DFT results

CH8AsN3O4 (P21/c), at 8 GPa
functional: HSE06+D3
cell parameter a: 5.318 Å
unit cell dimension b: 12.10 Å
unit-cell edge length c: 7.834 Å
volumetric mass density: 2.648 g/cm^3
⟨d_NN⟩: 1.124 Å
d_min(N–first shell): 1.006 Å
experimental value: CH8AsN3O4 (P21/c): a = 6.157, b = 13.705, c = 7.721 Å (single crystal, 295 K, single-crystal X-ray diffraction, on the paper's own axes)